compound & space group & case & theory & result & measured \\
\hline
CsCl-type AgLa & - & - & LDA & V/N 26 Å³/atom & volume = 26.58 Å³/atom (diffraction) \\
iron(III) bromide (FeBr$_3$) & R-3, No. 148 & +1.2% biaxial strain in the (0001) plane & rVV10 & largest single-site spin moment (m$_{max}$) 3.599 Bohr magnetons; ΔE vs. the undeformed cell 1.249 meV per atom; mean in-plane stress σ$_∥$ (positive = tensile) 0.587 GPa & unstrained FeBr3 (R-3): ordered moment = 4.9 μB (single crystal, for Fe, 4.8 K, single-crystal neutron diffraction) \\
InGaTeSe & Ima2 & - & r²SCAN & V/N 29 Å³/atom & - \\
ordered CuS$_{0.5}$Se$_{0.5}$ & P-6m2, No. 187 & at 6 GPa & GGA-PBE & a-axis length 3.846 angstrom; c lattice constant 16.55 angstrom; volumetric mass density 5.595 g/cm^3; average nearest-neighbor distance ⟨d$_{NN}$⟩ 2.261 angstrom & - \\